Simulation summary

Calculations on rhombohedral Li₂LuO₆I (R-3, No. 148) (external pressure of 8 GPa) with HSEsol yield a computed band gap E_g of 5.0 eV.

Calculations on rhombohedral CsSbTe₂ (R3m, No. 160) with GGA-PBEsol (remark: doubtful) yield a one-third of the trace of the high-frequency dielectric tensor of 13.01, a mean phonon thermal conductivity κ_ph at a temperature of 300 K of 1.214 W m⁻¹ K⁻¹, a lattice thermal conductivity perpendicular to the c axis at 300 K of 1.308 W m⁻¹ K⁻¹, a phonon thermal conductivity along the c-axis at 300 K of 1.026 W m⁻¹ K⁻¹, an average lattice thermal conductivity of the isotopically pure crystal at 300 K of 1.217 W m⁻¹ K⁻¹ and an orientationally averaged refractive index in the long-wavelength limit of 3.607.

Calculations on NbMo2 (Fd-3m) with r²SCAN (remark: doubtful) yield an intrinsic resistivity at 300 K of 144 μΩ-cm.

With DFT-LDA, we obtain for cubic CsRbO (F-43m, No. 216) a harmonic mean of the directional hole effective masses of 2.468 m₀.

Calculations on Zr3ON (R-3) with GGA-PBEsol (remark: without LO-TO splitting) yield a highest phonon wavenumber at q = 0 (without LO–TO splitting) of 523 cm-1.

With GGA-PBEsol, we obtain for trigonal barium antimonate (P-31m, No. 162) an average volume per atom of 16 Å³/atom. Experiment gives BaSb2O6 (P-31m) a volume of 15.59 Å³/atom (294 K, diffraction).

With GW (G₀W₀@PBEsol), we obtain for MgHg2S3 (Cmc21) a computed minimum vertical band gap of 1.367 eV.

With PET-MAD-S 1.6 (machine-learned potential), we obtain for tetragonal BaZn₂As₂ (P4/mmm, No. 123) (remark: doubtful: it relaxed to a cell whose proportions differ from the given one's by over 8%) a lowest zone-center optical phonon frequency (negative if imaginary) of 34.99 cm-1.

With r²SCAN, we obtain for orthorhombic ZrWSi (Fmmm, No. 69) a formation energy of -0.4 eV atom⁻¹.

With GGA-PBEsol, we obtain for orthorhombic Li₂BaGeSe₂S₂ (Fmm2, No. 42) an effective mass of electrons of 0.40 m₀.

Calculations on hexagonal PtZnAg₂ (P-6m2, No. 187) with r²SCAN yield a phonon resistivity ρ_ph perpendicular to c at T = 300 K of 4.771 μΩ-cm, a ρ_ph(300 K) along c of 8.937 μΩ-cm, a dimensionless electron–phonon coupling λ_el-ph of 0.257 and an electronic mean free path at T = 300 K of 18.58 nm.

With PET-MAD-S 1.6 (machine-learned potential), we obtain for trigonal Mg₂Zn₄Se₅Te (P3, No. 143) a polycrystalline shear modulus in the Voigt-Reuss-Hill approximation of 22.60 GPa, an E_Hill of 59.36 GPa, a second-order elastic constant C11 of 85.70 GPa, a second-order elastic constant C12 of 39.92 GPa, a second-order elastic constant C13 of 32.33 GPa and a second-order elastic constant C33 of 95.91 GPa.